DFT results

We ran PBEsol on B32 LiZn and found that its average DOS within approximately ±0.2 eV of the Fermi level is 0.305 states/eV per atom, its Fermi velocity averaged over the Fermi surface is 10.14 10⁵ m/s, its modulus of rigidity (Hill average) is 30.32 GPa, its VRH-averaged elastic modulus E is 75.31 GPa, its stiffness matrix element C11 is 66.23 GPa and its stiffness matrix element C12 is 39.84 GPa.
In the lab, unstrained ZnSe (F-43m) shows a volume of 22.76 Å³/atom (diffraction). When zinc-blende ZnSe (F-43m) (-2.4% uniaxial strain along [001]) is calculated with Stillinger-Weber (force field), the mean atomic volume is 22.6 A^3/atom.
When HfSiC₂ (P3m1) is calculated with optB88-vdW, the mean atomic volume is 13.2 A^3/atom.
We ran r2SCAN on SnGe (F-43m) (-1.5% biaxial strain in the (001) plane) and found that its calculated band gap Eg is 0.00 eV.
In experiments on SrSe (Fm-3m), the volume is 30.23 Å³/atom (diffraction). We ran PBE+D3 on rocksalt strontium selenide and found that its mean atomic volume is 30.7 A^3/atom.
When ScGaN₂ (R3m) (at the lattice parameters of ScInN₂) is calculated with PBE, the calculated band gap Eg is 1.41 eV.
We ran PBEsol on LuNi₂ Laves phase (Fd3̄m) and found that its average DOS within approximately ±0.2 eV of the Fermi level is 0.622 states/eV per atom, its modulus of rigidity (Hill average) is 60.08 GPa, its VRH-averaged elastic modulus E is 158.3 GPa, its stiffness matrix element C11 is 203.8 GPa, its stiffness matrix element C12 is 115.5 GPa and its stiffness matrix element C44 is 73.80 GPa.
In the lab, BP (F-43m) at ambient pressure shows a band gap of 2.0 eV (298 K). We ran GW (G0W0 from PBE) on zincblende boron phosphide (F4̄3m) (at 2 gigapascals) and found that its calculated band gap Eg is 1.95 eV.
As measured, AuGa2 (Fm-3m) at ambient pressure has a resistivity of 12.9 μΩ cm (293 K, quoted from Jan and Pearson). We ran PBEsol on fluorite-type AuGa₂ (at 2.5 gigapascals) and found that its ρ(300 K) is 9.0 μΩ-cm.
When TaMo₂ (I4/mmm) is calculated with PET-OMAD-S (machine-learned potential), the stiffness matrix element C44 is 72.00 GPa, the ν (Hill average) is 0.341, the polycrystalline longitudinal sound velocity is 5.183 km/s, the polycrystalline shear wave velocity is 2.548 km/s and the elastic-constant Debye temperature TD is 338.0 K.
We ran PBEsol on InAlN₂ (R3m) and found that its me* is 0.13 mₑ.
When Zn2SSe (P-4m2) is calculated with Stillinger-Weber (force field), the mean atomic volume is 21.5 A^3/atom.
We ran PBEsol on InAl2P3 (I-4m2) (remark: without LO-TO splitting) and found that its highest Γ-point phonon frequency is 428 cm-1.
We ran r2SCAN on GaAlSb₂ (P4̄m2) (biaxially strained by +0.75% in the (001) plane) and found that its calculated lowest direct bandgap is 0.821 eV.
We ran PBEsol on NbV₃Fe₄Sb₄ (P4̄3m) and found that its calculated band gap Eg is 0.20 eV.
We ran PBE on Zn₂STe (P3m1) (biaxially strained by +3% in the (0001) plane) and found that its mean atomic volume is 25.7 A^3/atom.